First-principles data

compound & symmetry & case & method & remark & result & measured \\
\hline
NbZr$_{2}$Te$_{3}$SSe$_{2}$ & No. 8 & - & optPBE-vdW & - & near-Fermi-level density of states (DOS, window half-width ≈ 0.2 eV) 0.475 states/eV per atom & - \\
NbAu$_{2}$ & No. 191 & - & revTPSS & - & near-Fermi-level density of states (DOS, window half-width ≈ 0.2 eV) 0.326 states/eV per atom; mean Fermi speed 6.036 10⁵ m/s & - \\
Cu$_{2}$CrSiSe$_{4}$ & No. 31 & - & PBEsol & - & V/N 20.9 Å³/atom & - \\
GeO$_{2}$ & No. 14 & - & LDA & - & V/N 16.2 Å³/atom & GeO2 (P42/mnm): volume 9.23 Å³/atom (diffraction) \\
Y$_{2}$PdZn & No. 123 & - & SevenNet-l3i5 (machine-learned potential) & - & lowest ω$_{opt}$(Γ) (< 0 if imaginary) 72.03 cm^-1 & - \\
Ni$_{4}$Se & No. 114 & - & r2SCAN & doubtful: it includes the strain energy of another functional's geometry & formation enthalpy 0.09 eV per atom & - \\
Nb$_{2}$AuC & No. 194 & (11$\bar{2}$0) plane strained biaxially by +3% & MACE-MPA-0 (machine-learned potential) & - & V/N 15.6 Å³/atom & - \\
WC-type MoC & - & ε = +2% along [1$\bar{1}$00], all other strain components zero & HSE06 & - & near-Fermi-level density of states (DOS, window half-width ≈ 0.2 eV) 0.161 states/eV per atom; mean Fermi speed 6.162 10⁵ m/s & - \\
C$_{8}$H$_{10}$P$_{2}$ & No. 14 & - & rVV10 & doubtful & orientationally averaged effective hole mass (harmonic average) 3.431 m₀ & - \\
Mn$_{6}$FeGaO$_{2}$ & No. 225 & - & PBEsol & - & formation enthalpy -0.30 eV per atom & - \\
ScTiO$_{3}$ & No. 31 & - & evGW@r2SCAN & - & calculated lowest direct bandgap 0.912 eV & - \\
CaPdSn$_{2}$ & No. 63 & at p = 6 GPa & r2SCAN & - & longest Ca–neighbour distance in the first coordination sphere 3.499 Å; volume change -7.404 % & - \\
Pb$_{2}$Te$_{2}$Se & No. 63 & - & HSE06 & - & near-Fermi-level density of states (DOS, window half-width ≈ 0.2 eV) 0.467 states/eV per atom & - \\
LaMnSbO6 & P312 & at 3 GPa & r2SCAN & - & largest local spin magnetic moment μ$_{spin}$ 2.632 μ_B; element-resolved orbital moment for the most magnetic element -0.018 μ_B & - \\
POI3 & Pmn21 & - & HSE06+D3 & - & lattice constant a 11.78 Å; unit-cell edge length b 6.147 Å; unit-cell edge length c 5.642 Å; ρ 3.476 g/cc; mean nearest-neighbour distance 2.036 Å & - \\
F & No. 12 & - & rVV10 & doubtful & orientationally averaged effective hole mass (harmonic average) 2.943 m₀ & - \\
HfO$_{3}$ & No. 63 & - & r2SCAN+D3(BJ) & - & median energy of optical excitations 10.08 eV & - \\
Ni$_{4}$AgSn$_{2}$Sb & No. 139 & - & PBEsol & - & lowest ω$_{opt}$(Γ) (< 0 if imaginary) -101.7 cm^-1 & - \\
RuAgF6 & R-3 & -1.2% uniaxial strain along [0001] & PBEsol0 & - & magnetic moment 0.38 Bohr magnetons per atom & - \\
RbAuCl$_{4}$ & No. 15 & - & PBEsol & - & V/N 29.0 Å³/atom & volume 29.33 Å³/atom (diffraction) \\
Mg$_{4}$HfAg$_{5}$ & No. 123 & - & PET-OMat-S (machine-learned potential) & - & VRH shear modulus G 27.95 GPa; modulus of elasticity (Hill average) 74.03 GPa; elastic tensor component C$_{11}$ 86.76 GPa; elastic tensor component C$_{12}$ 64.12 GPa; elastic tensor component C$_{13}$ 60.99 GPa; elastic tensor component C$_{33}$ 86.41 GPa & - \\
Rh$_{5}$Fe & No. 123 & - & rMS-RPBEl & - & magnetic moment 0.00 Bohr magnetons per atom & - \\
Pb$_{3}$Zn$_{2}$S$_{4}$Se & No. 160 & - & PET-OMat-S (machine-learned potential) & doubtful: it relaxed to a cell whose proportions differ from the given one's by over 8%; without LO-TO splitting & highest Γ-point phonon frequency 274 cm^-1 & - \\
SrYF$_{5}$ & No. 123 & - & PBEsol & - & lowest ω$_{opt}$(Γ) (< 0 if imaginary) 80.38 cm^-1; direction-averaged optical dielectric constant 2.627; mean long-wavelength refractive index 1.621; optical birefringence (extraordinary minus ordinary) -0.018 & - \\